Mn1 Mo1 (P4/nmm, no. 129)
functional: DFT-PBEsol
remark: not the ground state
average volume per atom: 13.2 Å3/atom

Mo1 S8 W3 (P$\bar{6}$m2, no. 187)
functional: HSE06+D3(BJ)
calculated bandgap energy: 1.42 eV
experiment: Mo0.25W0.75S2 (alloy, P63/mmc): band gap = 2.27 eV (1 layer, 300 K, scanning tunnelling spectroscopy)

MgZnSe2 (P-6m2), +3% uniaxial strain along [0001]
functional: DFT-r2SCAN
lowest optical phonon frequency at Γ (imaginary shown as negative): -137.3 1/cm

magnesium telluride (MgTe) (R$\bar{3}$m, no. 166)
functional: rev-vdW-DF2
CBM effective mass: 0.17 m_e

Nb1 O4 Rb3 (I$\bar{4}$2m, no. 121), (100) plane strained biaxially by +1.5%
functional: DFT-r2SCAN
calculated lowest direct bandgap: 3.777 eV

Al2 Fe3 Mn1 (Cmmm, no. 65)
functional: PET-OMat-S (machine-learned potential)
average volume per atom: 11.5 Å3/atom

C7 Si4 Ti3 (R3m, no. 160), +2.4% biaxial (0001) strain at constant perpendicular cell length
functional: TPSS
calculated bandgap energy: 0.94 eV

Mn1 Pt1 Sn1 (F$\bar{4}$3m, no. 216), at the lattice parameters of UPtSn
functional: DFT-PBEsol
c$_{12}$: 19.80 GPa
c$_{44}$: 25.73 GPa
max. atomic spin moment m$_{s}$: 4.118 Bohr magnetons
ν$_{VRH}$: 0.216
aggregate compressional wave velocity V$_{P}$: 2.699 km/s
shear sound speed (polycrystalline): 1.625 km/s
experiment: unstrained Mn1 Pt1 Sn1 (cubic half-Heusler, F-43m): ordered moment = 3.52 μB (for Mn, 2 K, powder neutron diffraction)

Ga1 Ni4 Sn1 Ti2 (P4/mmm, no. 123)
functional: PET-OMat-S (machine-learned potential)
remark: without LO-TO splitting
highest-frequency Γ mode without LO–TO splitting: 254 1/cm

Hg3S2Se (P63mc), +2% biaxial strain in the (0001) plane
functional: PET-OMat-S+D3(BJ) (machine-learned potential)
average volume per atom: 27.7 Å3/atom

Cd1 Hg2 S3 (Cc, no. 9)
functional: PBEsol+D3(BJ)
formation enthalpy: -0.44 eV per atom

moganite (silicon(IV) oxide), (010) plane strained biaxially by +1.6%
functional: DFT-PBEsol
elastic strain energy: 0.727 meV per atom
half-trace of the in-plane stress tensor (compression negative): 1.047 GPa

Ga2 Hf1 Mg1 O6 (R3, no. 146), uniaxially strained by -1.5% along [0001]
functional: DFT-HSE06
average lateral strain: 0.329 %

Co2Fe5Pd3 (P2/m)
functional: DFT-r2SCAN
mean density of states in a window of roughly ±0.2 eV centred on E$_{F}$: 0.556 states/eV per atom
spin polarization ratio near the Fermi energy: -57.90 %
max. atomic spin moment m$_{s}$: 3.218 Bohr magnetons

ZnSc2O (R-3m)
functional: SevenNet-l3i5 (machine-learned potential)
remark: doubtful: it relaxed to a cell whose proportions differ from the given one's by over 8%
c$_{44}$: 72.15 GPa
ν$_{VRH}$: 0.311
aggregate compressional wave velocity V$_{P}$: 7.339 km/s
shear sound speed (polycrystalline): 3.846 km/s
Debye temperature from elastic constants: 506.5 K

C2 Cr2 N3 Zr3 (I4mm, no. 107)
functional: DFT-r2SCAN
mean density of states in a window of roughly ±0.2 eV centred on E$_{F}$: 0.252 states/eV per atom
spin polarization ratio near the Fermi energy: 45.50 %
max. atomic spin moment m$_{s}$: 3.080 Bohr magnetons

Ag1 Ni2 Sn1 (Ama2, no. 40), P = 8 GPa
functional: DFT-PBEsol
calculated bandgap energy: 0.00 eV

Al1 Cr5 V6 (Immm, no. 71)
functional: DFT-HSE06
remark: doubtful: it includes the strain energy of another functional's geometry
formation enthalpy: 0.27 eV per atom

Cd1 Hg3 Se8 Zn4 (P3m1, no. 156), (10$\bar{1}$0) plane strained biaxially by -0.8%
functional: DFT-HSE06
calculated bandgap energy: 0.70 eV

Hf1 Pt2 S8 Sn1 (P2/m, no. 10)
functional: HSE06+D3(BJ)
calculated lowest direct bandgap: 1.712 eV

C1 Ge6 Si5 (Pm, no. 6), P = 6 GPa
functional: GFN1-xTB (tight binding)
mean density of states in a window of roughly ±0.4 eV centred on E$_{F}$: 0.125 states/eV per atom

beta-SnS (Cmcm), -2% biaxial strain in the (010) plane
functional: mBJ
directionally averaged hole effective mass (harmonic mean): 0.150 m_e
experiment: unstrained SnS (orthorhombic, Pnma): hole mass = 0.95 m_e (density-of-states)

Co1 Cu3 Ni1 (Cm, no. 8)
functional: PET-OMat-S (machine-learned potential)
average volume per atom: 11.4 Å3/atom

Ag7 Au2 Sn3 (P3m1, no. 156)
functional: DFT-PBEsol
average volume per atom: 18.8 Å3/atom

C8H18N2Se4 (C2/m)
functional: r2SCAN+D3(BJ)
directionally averaged hole effective mass (harmonic mean): 2.338 m_e

Rh2AuGe (Fm-3m), on the lattice of Rh2CuGe
functional: DFT-HSE06
bulk modulus: 387 GPa

Al2 Ir3 Mn1 (P$\bar{3}$m1, no. 164)
functional: DFT-r2SCAN
average volume per atom: 13.7 Å3/atom

Co1 Ni1 Pd1 (Imm2, no. 44)
functional: DFT-PBEsol
mean density of states in a window of roughly ±0.2 eV centred on E$_{F}$: 0.936 states/eV per atom
Fermi velocity averaged over the Fermi surface: 3.131 10⁵ m/s
spin polarization ratio near the Fermi energy: -69.57 %
max. atomic spin moment m$_{s}$: 1.854 Bohr magnetons
MAE per atom (> 0 for easy axis): -0.003 meV per atom
MCA energy density (+ easy axis, − easy plane): -0.044 MJ/m³

monoclinic benzene (C$_{6}$H$_{6}$), P = 1 GPa
functional: r2SCAN+D3(BJ)
remark: doubtful
directionally averaged hole effective mass (harmonic mean): 2.160 m_e

zirconium disulphide (ZrS$_{2}$) (P6$_{3}$mc, no. 186), (0001) plane strained biaxially by +0.5%
functional: HSE06+D3
strain component in the direction normal to (0001): -0.233 %

Co2 Fe1 Ni4 Pd1 (P$\bar{4}$m2, no. 115)
functional: DFT (LDA)
remark: doubtful: it includes the strain energy of another functional's geometry
formation enthalpy: 0.02 eV per atom

uranium dialuminide (UAl$_{2}$) (Fd$\bar{3}$m, no. 227), uniaxially strained by +2% along [001]
functional: DFT-r2SCAN
remark: doubtful
elastic strain energy: 3.841 meV per atom
axial stress under uniaxial loading (tensile positive): 3.275 GPa